First-principles data

TaCo2Al (Fm-3m) by GGA-PBEsol -> net moment 0.49 μB/atom; vs measured: saturation moment per atom = 0.375 μB
ZnGePAs (I212121), substitutional Si impurity at the Ge site, sublattice concentration 1/8 by LC-ωPBE -> computed widest gap near the Fermi level 5.950 eV, computed gap between filled and empty levels 5.950 eV
CrFeSi (F-43m), (110) surface, 13.1 Å thick film by r²SCAN -> surface energy 3.01 J/m2
Ba2Mg6SiGe2 (Amm2) by LDA (remark: doubtful: it includes the strain energy of another functional's geometry) -> energy of mixing from Ba2Mg6Ge3 and Ba2Mg6Si3 in the P-62m structure -0.020 meV/atom